When Mn2AlB2 MAB phase (+2% axial strain in the [001] direction) is calculated with r²SCAN, the theoretical band gap Eg is 0.0 eV. Measurements on unstrained Mn2AlB2 (Cmmm) find a band gap of 0 eV (metallic, no gap).

We ran HSE12s on monoclinic CoRuNi16 in C2/m (lattice parameters set to CoRuCu16 values) and found that its theoretical band gap Eg is 0.0 eV.